{"formula": "ordered Ga0.75In0.25Sb", "sg": "P-43m, cubic", "xc": "revPBE", "remark": "doubtful", "min. optical phonon freq. at Γ (imag. as negative) [cm-1]": 49.66}
{"formula": "ordered Zn0.5Cd0.5Te", "sg": "P-4m2, tetragonal", "xc": "GW (G0W0 from PBE)", "calculated minimum direct energy gap [eV]": 1.905}
{"formula": "ordered HfS1.75Se0.25", "sg": "P3m1, trigonal", "xc": "PBE0@PBE", "calculated minimum direct energy gap [eV]": 3.022}
{"formula": "HfVO4", "sg": "Pmc21, orthorhombic", "xc": "r²SCAN", "remark": "doubtful: it includes the strain energy of another functional's geometry", "E_f [eV atom⁻¹]": -3.04}
{"formula": "ordered W0.5Mo0.5Se2", "case": "2D form, both in-plane lattice constants changed by +3%", "xc": "GGA-PBEsol", "electron affinity [eV]": 4.10}
{"formula": "wurtzite carborundum", "case": "+1% equibiaxial strain in (0001)", "xc": "GGA-PBE", "E_strained − E_unstrained [meV atom⁻¹]": 3.577, "avg. in-plane stress (+ = tension) [GPa]": 5.606}
{"formula": "BaSrHf2O6", "sg": "Imm2, orthorhombic", "case": "5 GPa", "xc": "r²SCAN", "atomic volume [Å^3/atom]": 13.8}
{"formula": "InB2N3", "sg": "P63/mmc, hexagonal", "xc": "rev-vdW-DF2", "ρ [g cm⁻³]": 3.780, "mean NN distance [Å]": 1.764, "a [Å]": 3.055, "unit-cell edge length c [Å]": 19.40, "mean distance d_avg of the 3 nearest atoms from the In site [Å]": 1.764}
{"formula": "PbSnPBi", "sg": "R3m, rhombohedral", "case": "keeping the PbSnPSb lattice", "xc": "GGA-PBE", "calculated bandgap [eV]": 0.00}
{"formula": "In3Al2GaP3As3", "sg": "Cm", "case": "-3% uniaxial strain along [001]", "xc": "GLLB-SC", "effective mass of electrons [m_0]": 0.12}
{"formula": "MgBr2", "sg": "P-3m1", "case": "on the lattice of MgCl2", "xc": "PBE+D3(BJ)", "mean NN distance [Å]": 2.590, "mean distance d_avg of the 3 nearest atoms from the Br site [Å]": 2.590}
{"formula": "RuCoGaAl", "sg": "P4mm, tetragonal", "xc": "GGA-PBE", "a [Å]": 2.959, "unit-cell edge length c [Å]": 5.857, "ρ [g cm⁻³]": 8.313, "mean NN distance [Å]": 2.535}
{"formula": "WMoP2Br2", "sg": "P-6m2, hexagonal", "xc": "rev-vdW-DF2", "atomic volume [Å^3/atom]": 19.1}
{"formula": "InGa2AlO6", "sg": "R3", "case": "-1.2% biaxial strain in the (0001) plane", "xc": "GGA-PBEsol", "lattice strain perpendicular to the (0001) planes [%]": 0.938}
{"formula": "ordered Pt2Ge0.5Si0.5", "sg": "C2/m, monoclinic", "xc": "optB86b-vdW", "calculated bandgap [eV]": 0.00}
{"formula": "Hf8O13", "sg": "R-3, rhombohedral", "case": "+1.6% equibiaxial strain in (10-10)", "xc": "GGA-PBE", "remark": "doubtful", "effective mass of electrons [m_0]": 0.49}
{"formula": "SbGaN2", "sg": "P3m1", "xc": "HSEsol", "calculated bandgap [eV]": 0.62}
{"formula": "InAlN2", "sg": "Pmn21", "case": "+3% biaxial strain in the (001) plane", "xc": "HSE", "calculated bandgap [eV]": 1.97, "observed": "Al0.5In0.5N (alloy, wurtzite, P63mc): optical gap 2.56 eV (film, sputtered on sapphire, degenerate n-type 10^20-10^21 cm-3, Burstein-Moss shifted)"}
{"formula": "W2GeSi3", "sg": "Imma", "case": "at 1.5 GPa", "xc": "GGA-PBE", "a [Å]": 4.596, "b-axis length [Å]": 9.205, "unit-cell edge length c [Å]": 7.950, "ρ [g cm⁻³]": 10.36, "mean NN distance [Å]": 2.611, "minimum first-shell distance around W [Å]": 2.597}
{"formula": "CsPbBrCl2", "sg": "P4/mmm, tetragonal", "case": "(100)-plane biaxial strain: -3%, cell clamped out of plane", "xc": "GGA-PBEsol", "calculated bandgap [eV]": 1.19, "observed": "unstrained CsPbBrCl2 (alloy, Pnma): band gap 2.88 eV"}
{"formula": "MnPt2Co", "sg": "P3m1", "xc": "GGA-PBEsol", "remark": "not the ground state", "ρ [g cm⁻³]": 15.38, "mean NN distance [Å]": 2.536, "a [Å]": 2.714, "unit-cell edge length c [Å]": 8.529, "mean distance d_avg of the 12 nearest atoms from the Pt site [Å]": 2.738}
{"formula": "wurtzite aluminium antimonide", "sg": "P63mc, hexagonal", "xc": "SevenNet-l3i5 (machine-learned potential)", "atomic volume [Å^3/atom]": 30.3, "observed": "AlSb (F-43m): volume 28.86 Å³/atom (diffraction)"}
{"formula": "MnAuSb", "sg": "F-43m", "case": "on the lattice of MnPtSb", "xc": "GGA-PBEsol", "D(E) averaged from about 0.2 eV below to about 0.2 eV above E_F [states/eV per atom]": 0.497, "average electron speed at the Fermi level [10⁵ m/s]": 4.709, "spin polarization near the Fermi level [%]": -45.76, "highest spin magnetic moment among all atomic sites [Bohr magnetons]": 3.972, "observed": "unstrained MnAuSb (F-43m): ordered moment 4.2 μB (for Mn)"}
{"formula": "alpha-manganese(II) telluride", "xc": "MS2", "magnetic moment [Bohr magnetons per atom]": 0.00}